Simulation summary

## rhombohedral ordered Hg0.4Zn0.6Se0.8Te0.2 in R3m, #160, at 6 GPa
HSE06 results
mean atomic volume: 24.5 Å3/atom

## monoclinic C4H21NO6 in P2_1/m, #11, at 1 GPa
r2SCAN+D4 results
remark: doubtful
reciprocal of the direction-averaged inverse hole effective mass: 4.205 m_e

## hexagonal LiTaO2 in P6_3/mmc, #194
LDA results
remark: without LO-TO splitting
top zone-centre optical mode: 693 cm⁻¹

## CsLaCdTe3 in Cmcm, +0.75% uniaxial strain along [100]
HSE06 results
mean atomic volume: 41.4 Å3/atom
measured: unstrained CsLaCdTe3 (Cmcm): volume = 39.28 Å³/atom (293 K, diffraction)

## monoclinic Ni2CuSe6 in C2/m, #12, -2% uniaxial strain along [010]
r²SCAN results
remark: doubtful: it relaxed to a cell whose proportions differ from the given one's by over 8%
mean atomic volume: 18.9 Å3/atom

## Cu6MgGe in P4/mmm
HSE06 results
remark: doubtful: it relaxed to a cell whose proportions differ from the given one's by over 8%
mean atomic volume: 13.1 Å3/atom

## HNiS2 in Pmn21
r2SCAN+rVV10 results
spectral reflectance at 589 nm: 39.02 %
RI at 589 nm: 3.064
extinction coefficient k at 589 nm: 1.893
RI at 193 nm: 1.541
extinction coefficient k at 193 nm: 0.943

## MgNiZn10 in Imm2
r²SCAN results
ρ: 7.303 g/cm3
average nearest-neighbor distance ⟨d_NN⟩: 2.577 Å
a-axis length: 8.239 Å
b-axis lattice constant: 8.543 Å
lattice parameter c: 4.760 Å
mean bond length between the Mg site and its 12 nearest neighbours: 2.763 Å

## rhombohedral In6AlAs6P in R3m, #160, -3% biaxial strain in the (0001) plane
PET-MAD-S 1.6 (machine-learned potential) results
mean atomic volume: 26.0 Å3/atom

## tetragonal CsRbIrCl4Br2 in I-4m2, #119
AM05 results
magnetic moment: 0.11 μB/atom

## W4AlGeC2 in P-6m2
PBEsol results
second-order elastic constant C33: 376.4 GPa
second-order elastic constant C44: 113.0 GPa
VRH Poisson's ratio: 0.312
longitudinal acoustic velocity (polycrystalline average): 5.149 km s⁻¹
speed of sound (shear waves, polycrystal): 2.693 km s⁻¹
Θ_D (elastic): 380.1 K

## hexagonal Zn3S2Te in P6_3mc, #186
HSE06 results
formation energy per atom: -0.76 eV atom⁻¹

## hexagonal Ti3Co2Au3 in P-62m, #189
MACE-MPA-0 (machine-learned potential) results
mean atomic volume: 15.3 Å3/atom

## 4H-ZnS in P63mc, -3% uniaxial strain along [1-100], other dimensions held
B3PW91 results
calculated bandgap energy: 3.61 eV
measured: unstrained ZnS (4H, P63mc): band gap = 3.85 eV

## tetragonal TiIr in P4/mmm, #123
r²SCAN results
mean atomic volume: 14.9 Å3/atom
measured: volume = 15.21 Å³/atom (diffraction)

## hexagonal KScS2 in P6_3/mmc, #194
SevenNet-l3i5 (machine-learned potential) results
second-order elastic constant C44: 26.99 GPa
VRH Poisson's ratio: 0.264
longitudinal acoustic velocity (polycrystalline average): 5.874 km s⁻¹
speed of sound (shear waves, polycrystal): 3.327 km s⁻¹
Θ_D (elastic): 386.1 K

## KCN in R3m
HSE06 results
calculated E_g (direct): 7.250 eV
reciprocal of the direction-averaged inverse hole effective mass: 3.756 m_e

## RbNa5As2 in Immm, -0.5% biaxial strain in the (010) plane
HSE06 results
a-axis length: 4.964 Å
b-axis lattice constant: 8.961 Å
lattice parameter c: 11.42 Å
ρ: 2.289 g/cm3
average nearest-neighbor distance ⟨d_NN⟩: 3.020 Å
minimum distance from Rb to its nearest neighbors: 3.798 Å

## trigonal Pd3TeSSe4 in P3m1, #156, +1.5% biaxial strain in the (0001) plane
r2SCAN+D3(BJ) results
density of states within about 0.2 eV of the Fermi energy: 0.419 states/eV per atom
strain energy: 4.027 meV per atom
⟨σ_∥⟩ (tension positive): 2.156 GPa

## rhombohedral In2Al5P3As4 in R3m, #160, at 3 GPa
r²SCAN results
a-axis length: 3.985 Å
lattice parameter c: 68.57 Å
ρ: 4.000 g/cm3
average nearest-neighbor distance ⟨d_NN⟩: 2.417 Å

## trigonal NbCr3Al2C2 in P3m1, #156, -1% biaxial strain in the (0001) plane
rMS-RPBEl results
remark: doubtful: the average over energy may be far from the value at the Fermi level itself, and can even change the other way
density of states within about 0.2 eV of the Fermi energy: 0.615 states/eV per atom

## GdPd2P2 in I4/mmm
SevenNet-l3i5 (machine-learned potential) results
formation energy per atom: -0.97 eV atom⁻¹

## AlPO4 in P6422, -2% biaxial strain in the (0001) plane
PBEsol results
calculated E_g (direct): 5.499 eV

## monoclinic IrCo2AgAl4 in C2/m, #12, C2/m order
MACE-MPA-0 (machine-learned potential) results
speed of sound (shear waves, polycrystal): 2.648 km s⁻¹
Θ_D (elastic): 373.8 K

## SnCl2F in I4/mmm, at 6 GPa
PET-OMat-S+D3(BJ) (machine-learned potential) results
mean atomic volume: 26.2 Å3/atom

## CdMg2SSe2 in Imm2
r²SCAN results
electron band mass: 0.21 m_e

## HfZrV2Se8 in P2/m, at 4 GPa
rev-vdW-DF2 results
a-axis length: 6.078 Å
b-axis lattice constant: 3.515 Å
lattice parameter c: 11.51 Å
ρ: 6.772 g/cm3
average nearest-neighbor distance ⟨d_NN⟩: 2.566 Å
minimum distance from Hf to its nearest neighbors: 2.626 Å

## baddeleyite (zirconium oxide), +4.5% shear strain between [100] and [010]
MN15 results
calculated bandgap energy: 7.02 eV
measured: unstrained ZrO2 (P21/c): band gap = 5.5 eV

## triclinic C4N5S3 in P-1, #2, -2% uniaxial strain along [010]
r2SCAN+D4 results
mean atomic volume: 13.4 Å3/atom
measured: unstrained C4N5S3 (P-1): volume = 13.91 Å³/atom (293 K, diffraction)

## orthorhombic Ge3NbO8 in Cmmm, #65, on the lattice of Hf3NbO8
PBEsol results
average nearest-neighbor distance ⟨d_NN⟩: 2.155 Å
mean bond length between the Ge site and its 8 nearest neighbours: 2.172 Å

## monoclinic Co2Pt2NiAl in C2/m, #12, +3% uniaxial strain along [001]
PBEsol results
magnetic moment: 0.63 μB/atom

## orthorhombic LaRhSi2 in Cmcm, #63, +2% uniaxial strain along [010]
r²SCAN results
density of states within about 0.2 eV of the Fermi energy: 0.504 states/eV per atom
strain energy: 3.266 meV per atom
uniaxial stress σ (positive in tension): 2.852 GPa